Calculated properties

Al3P2As in Pmn21 / DFT-LDA / calculated lowest direct bandgap 1.154 eV
Mg3 O4 Zn1 in Cmmm, (001) plane strained biaxially by +2.4% / GGA-PBEsol / strain energy 11.02 meV/atom / mean in-plane stress σ$_{∥}$ (positive = tensile) 8.065 GPa
D023 Pd$_{3}$In, ε = +2% along [001], all other strain components zero / HSE06 hybrid DFT (remark: without LO-TO splitting) / highest-frequency Γ mode without LO–TO splitting 189 cm⁻¹
Ti2CP in P63/mmc / GGA-PBEsol / c$_{33}$ 364.7 GPa / c$_{44}$ 186.4 GPa / Poisson's ratio from the Hill-averaged bulk and shear moduli 0.276 / longitudinal sound speed in the polycrystalline material 8.468 km/s / transverse sound velocity v$_{t}$ of the polycrystalline aggregate 4.708 km/s / θ$_{D}$ from the mean sound velocity 677.5 K
MgCdHgZnS4 in Pm / GGA-PBEsol / volume per atom 22.8 Å³ per atom
wurtzite CdS in P63mc, +3% uniaxial strain along [0001], other dimensions held / PET-OMAD-S (machine-learned potential) / strain energy 6.335 meV/atom / uniaxial stress (tension positive) 2.728 GPa
Cd3 Pb1 S3 Te1 in P3m1 / HSE06 hybrid DFT / calculated lowest direct bandgap 1.265 eV
Hf2 S3 Se1 in Pm, (100)-plane biaxial strain: -2.25%, cell clamped out of plane / HSE06+D3 / avg. NN distance r$_{NN}$ 2.532 Å / shortest Hf–neighbor distance in the first coordination shell 2.508 Å / longest Hf–X distance (X = first-shell neighbor) 2.640 Å
LaCu2BiO2Se2 in P4mm / DFT-LDA (remark: without LO-TO splitting) / highest-frequency Γ mode without LO–TO splitting 445 cm⁻¹
Mo1 Nb1 S1 Se3 in P3m1 / optPBE-vdW / heat of formation -0.82 eV/atom
ScGaAlN3 in Imm2 / r2SCAN meta-GGA / m$_{h}$* (harmonic average over directions) 0.517 m₀
NaLiAg2HfS4 in P-42m / r2SCAN meta-GGA / static relative permittivity 6.4
Al1 Co4 Ti3 in Im$\bar{3}$m / GGA-PBEsol / Poisson's ratio from the Hill-averaged bulk and shear moduli 0.324 / longitudinal sound speed in the polycrystalline material 6.435 km/s / transverse sound velocity v$_{t}$ of the polycrystalline aggregate 3.283 km/s / θ$_{D}$ from the mean sound velocity 473.9 K
Si2 Ta3 Zr1 in Fmm2 / r2SCAN+SOC / DOS within ~0.2 eV of E$_{F}$ 0.555 states/eV per atom
tetragonal lead(II) titanate in P4mm / GGA-PBEsol / G$_{Hill}$ 46.91 GPa / VRH Young's modulus 118.1 GPa / c$_{11}$ 250.6 GPa / c$_{12}$ 104.8 GPa / c$_{13}$ 75.36 GPa / c$_{33}$ 51.92 GPa; vs expt.: Young's modulus = 81 GPa (298 K), C11 = 235 GPa (single crystal, Brillouin scattering), C12 = 97 GPa (perovskite, 300 K, Brillouin scattering), C13 = 70 GPa (tetragonal), C33 = 70 GPa (single crystal, Brillouin scattering)
Co1 Ni3 Ta2 in R$\bar{3}$m / DFT-LDA / DOS within ~0.2 eV of E$_{F}$ 1.236 states/eV per atom
In2SnS in I-42d / r2SCAN meta-GGA / lattice parameter along the a axis 6.234 Å / cell parameter along the c axis 12.79 Å / ρ 5.083 g/cm3 / avg. NN distance r$_{NN}$ 2.695 Å / shortest S–neighbor distance in the first coordination shell 2.665 Å / longest S–X distance (X = first-shell neighbor) 2.665 Å
Pt1 S6 Sn1 Zr1 in P3m1 / r2SCAN+rVV10+SOC / volume per atom 21.5 Å³ per atom
Ge1 O3 Sn1 in R$\bar{3}$ / r2SCAN0 / calculated lowest direct bandgap 4.731 eV
Ag1 Cd1 In1 Se3 in Cm / PET-OMat-S (machine-learned potential) / incompressibility 44 GPa
Bi2 Cs1 K1 O4 in C2 / HLE16 / m$_{h}$* (harmonic average over directions) 2.700 m₀
Al3 As2 Ga1 P1 Sb1 in Cm / PET-OMat-S (machine-learned potential) / lowest optical phonon frequency at Γ (imaginary shown as negative) 75.74 cm⁻¹
F5 La1 Sr1 in C2/c / HISS+SOC / electron band mass 0.76 m₀
Sb4Se3 in R-3m, -2% uniaxial strain along [1-100] / HSE06+D3(BJ) / volume per atom 26.3 Å³ per atom
CrB-type yttrium monosilicide, (100) plane strained biaxially by +1.5% / MACE-MPA-0 (machine-learned potential) / lowest optical phonon frequency at Γ (imaginary shown as negative) 130.1 cm⁻¹
Al3 In1 Te4 in Pm$\bar{3}$m / r2SCAN meta-GGA / volume per atom 26.4 Å³ per atom
BeMn3Te4 in Cm / TASK / calculated VBM–CBM gap 2.46 eV
half-Heusler ScAuPb / DFT-LDA / volume per atom 22.5 Å³ per atom
Al1 Ca2 N1 O2 in Cmc2$_{1}$ / DFT-LDA / calculated lowest direct bandgap 2.557 eV
Lu1 O6 Sc3 in R3 / r2SCAN meta-GGA / lowest optical phonon frequency at Γ (imaginary shown as negative) 158.1 cm⁻¹ / direction-averaged optical dielectric constant 4.299 / polarization-averaged long-wavelength refractive index 2.073 / linear birefringence (e-ray index minus o-ray index) -0.069
gallium monoarsenide, ε = +3.6% along [111], all other strain components zero / Tersoff (force field) (remark: without LO-TO splitting) / highest-frequency Γ mode without LO–TO splitting 334 cm⁻¹; vs expt.: unstrained GaAs (F-43m): highest zone-centre phonon = 269.1 cm⁻¹ (polycrystal, 295 K, micro-Raman)
Ba1 F6 Fr2 Sr1 in Fm$\bar{3}$m, (111) plane strained biaxially by -2% / GGA-PBEsol (remark: doubtful: the cell may not be fully relaxed; without LO-TO splitting) / highest-frequency Γ mode without LO–TO splitting 437 cm⁻¹